Computed values

| formula | symmetry | system | lab value | theory | remark | result |
|---|---|---|---|---|---|---|
| V3S2 | I4/mmm, tetragonal | at 3 GPa | - | r2SCAN+D3(BJ) | - | volume 13.7 Å³/atom |
| CuAg2In | I4/mmm | - | - | PBEsol | - | lowest optical phonon at the zone centre (negative if imaginary) 85.78 cm⁻¹ |
| V3Cu | Cmmm, orthorhombic | - | - | HSE06 | - | density of states within about 0.2 eV of the Fermi level 0.664 states/eV per atom; mean Fermi velocity 4.111 10⁵ m/s |
| AlB2-type ZrB2 | - | - | - | HSE12+SOC | - | lowest optical phonon at the zone centre (negative if imaginary) 475.4 cm⁻¹ |
| ordered Ti2Mo0.5W0.5Al3 | C2/m, monoclinic | +1.6% uniaxial strain along [010] | - | HSE06 | - | volume 15.7 Å³/atom |
| La6Pb3O2 | I4/mmm, tetragonal | - | - | LDA | - | volume 28.1 Å³/atom |
| BeCu2GeSe4 | I-42m, tetragonal | - | - | PET-OMAD-S (machine-learned potential) | - | volume 19.9 Å³/atom |
| MgVI4 | R-3m, rhombohedral | +2.4% uniaxial strain along [11-20] | - | SCAN+rVV10 | - | net moment 0.50 μB/atom |
| RhZn2Al6 | P-62m, hexagonal | - | - | HSE06 | - | energy of formation -0.29 eV/atom |
| Ir2CuNi | I-4m2, tetragonal | - | - | r2SCAN+rVV10 | - | volume 12.5 Å³/atom |
| Sc3Si | Pm-3m, cubic | - | - | PBEsol | - | energy of formation -0.41 eV/atom |
| Sc4AsSb2Bi | P2/m, monoclinic | -1.2% biaxial strain in the (001) plane | - | HSE06 | - | calculated band gap 0.00 eV |
| ordered SnS0.4Se0.4Te0.2 | R3m, rhombohedral | +2.4% biaxial strain in the (10-10) plane | - | PBEsol | - | energy relative to the unstrained cell 7.603 meV/atom; mean in-plane stress, positive in tension 1.928 GPa |
| C54 RuAl2 | - | +1.5% uniaxial strain along [010] | - | r²SCAN | - | energy relative to the unstrained cell 2.941 meV/atom; uniaxial stress, positive in tension 4.484 GPa |
| SrBePH | P3m1 | - | - | r2SCAN0 | - | calculated band gap 2.97 eV |
| SrCaNi2Zn | Imm2, orthorhombic | - | - | MS-PBEl | - | calculated band gap 0.00 eV |
| ordered Mg0.4Cd0.6Se0.6Te0.4 | R3m, rhombohedral | -1.2% uniaxial strain along [0001] | - | SevenNet-0 (machine-learned potential) | without LO-TO splitting | top optical phonon 284 cm-1 |
| LaIrSiO | P4/nmm, tetragonal | - | - | optB88-vdW | - | calculated band gap 0.00 eV |
| LaRuZn | P-6m2, hexagonal | - | - | r²SCAN | - | density 7.774 g/cm³; mean distance to the nearest neighbour 2.736 Å; lattice constant a 4.331 Å; lattice constant c 4.016 Å; mean distance from the Ru site to its 3 nearest neighbours 2.500 Å |
| ScRbO2 | R-3m, rhombohedral | - | - | PBEsol | - | energy of formation -2.50 eV/atom |
| YSeF | P63/mmc, hexagonal | - | - | PBEsol | - | energy of formation -2.89 eV/atom |
| Cu3Te2 | P-3m1, trigonal | - | - | r2SCAN+D4 | - | density of states within about 0.2 eV of the Fermi level 0.335 states/eV per atom |
| Hg3S2Se | Imm2 | on the lattice of Cd3S2Se | - | HISS | - | calculated band gap 0.57 eV |
| Ga4NP2As | Pmm2 | - | - | r²SCAN | - | calculated smallest direct gap 0.594 eV |
| Zr2VMo | Fm-3m, cubic | - | - | BEEF-vdW | not the ground state | lowest optical phonon at the zone centre (negative if imaginary) 133.9 cm⁻¹ |
| AgAlSiSe4 | I-4, tetragonal | -2% uniaxial strain along [001] | - | PET-OMAD-S (machine-learned potential) | - | volume 23.6 Å³/atom |
| monoclinic Cu2SnS3 | - | - | volume = 20.11 Å³/atom (diffraction) | HISS | - | volume 20.1 Å³/atom |
| RbMgAuSe2 | Cmme, orthorhombic | - | - | r²SCAN | - | energy of formation -1.11 eV/atom |
| Mg2SnSiP4 | I-4 | - | - | PET-OMat-S (machine-learned potential) | - | energy of formation -0.38 eV/atom |
| Al4GeO8 | C2/m, monoclinic | +1% uniaxial strain along [100] | - | DSH | - | calculated smallest direct gap 8.070 eV |
| Zr2Ta2Au | I4/mmm, tetragonal | - | - | PBEsol | - | resistivity times mean free path, ρλ (in the basal plane) 9.085 10⁻¹⁶ Ω m²; resistivity times mean free path, ρλ (along c) 14.59 10⁻¹⁶ Ω m²; Poisson's ratio (Hill average) 0.357; longitudinal speed of sound in a polycrystal 4.118 km/s; transverse speed of sound in a polycrystal 1.940 km/s; elastic Debye temperature 243.2 K |
| Zn2Ga2Sn | P-3m1, trigonal | - | - | PBEsol | - | volume 19.6 Å³/atom |